C3H6O2 (Pnma): calculated and measured properties

Volume
- calculated, r2SCAN+rVV10: 8.1 Å³/atom
- expt.: 8.74 Å³/atom (110 K, diffraction)